HSE06 run on RbGaPo2 in I4/mcm finished: net moment = 0.00 μB per atom
r²SCAN+rVV10 run on 1T-CoSe2 finished: exfoliation energy = 37.4 meV/Å², exfoliation energy without the dispersion term = 17.6 meV/Å²
r²SCAN+rVV10 run on tetradymite-type Sb2Te2Se in R-3m, (0001) surface finished: ionization potential = 4.98 eV
r²SCAN run on V5O12 in P-1 finished: density = 2.90 g/cm³, energy above competing phases = 28 meV/atom, cohesive energy = 5.86 eV/atom
r²SCAN run on MnPd4In in P2_1/m finished: largest atomic moment = 4.19 μB, magnetisation = 0.00 T, size of the spin polarisation at Fermi level = 0.00 %, lead of parallel spins over the best other order = -41 meV per magnetic atom
RPBE against the same mixture relaxed again run on Sr5PtBi3 in P6_3/mcm, compare: mixture finished: energy in RPBE above the mixture of its competing phases = 27 meV per atom
r²SCAN run on PtCu2 in Pmmm finished: volume = 12.8 Å³ per atom
r²SCAN run on Cu4S3 in R-3m finished: computed band gap = 0.00 eV
r²SCAN run on β-FeB finished: volume = 8.1 Å³ per atom [expt.: volume 8.23 Å³/atom (300 K, diffraction)]
r²SCAN run on Ti3Zn2O in P4_132 finished: density = 6.11 g/cm³, energy above competing phases = -6 meV/atom, cohesive energy = 4.46 eV/atom, states at Fermi level = 0.65 per eV per atom
r²SCAN+U run on Mg15Ni16CrO32 in I4/mmm (remark: the magnetic order is undecided) finished: largest atomic moment = 3.14 μB, magnetisation = 0.08 T, lead of parallel spins over the best other order = -108.1 meV per magnetic atom
r²SCAN+rVV10 run on Ba3Pt2Te in P6_3/mmc finished: net moment = 0.00 μB per atom
r²SCAN run on ordered Cs0.5Rb0.5BaHfTaO6 in P-4m2 finished: elongation of the equilibrium shape = 1, flatness of the equilibrium shape = 1.16, share of the equilibrium shape on its main form of face = 40 %, mean surface energy of the equilibrium shape = 1.05 J/m², formation energy of a 5 nm particle = -3.115 eV per atom, sphericity of the equilibrium shape = 0.89
r²SCAN run on Sr15Ti16GeO48 in Fmm2 finished: volume = 12.0 Å³ per atom
HSE06 run on AcAsS in Pnma finished: computed band gap = 0.99 eV
r²SCAN run on MoAlB MAB phase in Cmcm finished: bulk modulus = 226 GPa [expt.: bulk modulus 232.9 GPa (layered orthorhombic MoAlB, ceramic, 300 K, resonant ultrasound spectroscopy)]
band alignment (HSE06, as a correction to r²SCAN+rVV10) run on Mg7O6(OH)F in P-3m1, (0001) surface plane, against: CdTe finished: barrier for electrons from CdTe by HSE06 at the most stable face = 1.83 eV, barrier for holes from CdTe by HSE06 at the most stable face = 3.05 eV, limiting barrier from CdTe by HSE06 = 1.83 eV
r²SCAN run on Fe3Ni20B6 in Fm-3m finished: net moment = 0.50 μB per atom
r²SCAN run on EuCo2B2 in I4/mmm finished: bulk modulus = 116 GPa
HSE06 run on Li2Mo3Te4 in R3 finished: computed least direct gap = 1.61 eV, computed band gap with spin-orbit coupling = 1.51 eV
r²SCAN run on Sm2Ru2Sn in C2/c finished: density = 9.25 g/cm³, energy above competing phases = 9 meV/atom, states at Fermi level = 0.33 per eV per atom
r²SCAN run on La6Y13Pt45 in R3m finished: volume = 18.6 Å³ per atom
HSE06 run on LiBeB5As in P21/c finished: computed least direct gap = 2.53 eV
r²SCAN run on Ba3Ir2Ga3 in Cmcm finished: energy of formation = -0.51 eV per atom